Simulation summary

Compound & Symmetry & Method & Result & experimental value \\
\hline
CdNiF6 & R-3 & r2SCAN & calculated smallest valence-to-conduction band separation at the same k-point 2.15 eV & - \\
MgAc2ZrO6 & R-3 & r2SCAN & calculated smallest valence-to-conduction band separation at the same k-point 5.10 eV & - \\
ordered Na0.5Li0.5LuO2 & C2/c & HSE06 & calculated smallest valence-to-conduction band separation at the same k-point 5.72 eV; theoretical density 7.39 g/cm³; energy relative to competing phases 28 meV per atom & - \\
MoSBr & F-43m & HSE06 & calculated smallest valence-to-conduction band separation at the same k-point 1.83 eV & - \\
PdPS & C2/c & HSE06 & calculated smallest valence-to-conduction band separation at the same k-point 2.12 eV & PdPS (Pbcn): optical gap 1.38 eV (single crystal, 298 K, optical transmission) \\
rhombohedral GeSe & R3m & r²SCAN+rVV10 & calculated smallest valence-to-conduction band separation at the same k-point 0.52 eV & GeSe (Pnma): smallest direct gap 1.15 eV (single crystal, room-temperature absorption) \\
LiScO2 & I4_1/amd & r2SCAN & calculated smallest valence-to-conduction band separation at the same k-point 4.53 eV & - \\
Al3BN4 & Pmn2_1 & HSE06 & calculated smallest valence-to-conduction band separation at the same k-point 6.04 eV & - \\
Rb2Y2SnSe5 & P2_1/m & HSE06 & calculated smallest valence-to-conduction band separation at the same k-point 1.50 eV & - \\
CoCl & P6_3/mmc & HSE06 & calculated smallest valence-to-conduction band separation at the same k-point 1.75 eV & - \\
MgAl2Se4 & R-3m & HSEsol & calculated smallest valence-to-conduction band separation at the same k-point 2.07 eV; theoretical density 3.89 g/cm³; energy relative to competing phases 30 meV per atom & - \\
Cs2K4AsP & P4/mmm & HSE06 & calculated smallest valence-to-conduction band separation at the same k-point 1.89 eV & - \\
LiCo(PO4)F & P-1 & r2SCAN & calculated smallest valence-to-conduction band separation at the same k-point 1.29 eV & - \\
NaMnMoN3 & Cc & HSE06 & calculated smallest valence-to-conduction band separation at the same k-point 2.29 eV & - \\
Mg2MnO3 & P-3m1 & r²SCANh & calculated smallest valence-to-conduction band separation at the same k-point 3.74 eV; theoretical density 4.31 g/cm³ & - \\
KPdF3 & Pnma & HSE06 & calculated smallest valence-to-conduction band separation at the same k-point 3.93 eV; theoretical density 4.33 g/cm³ & density 4.4 g/cm³ (orthorhombic, GdFeO3 type, calculated from X-ray cell) \\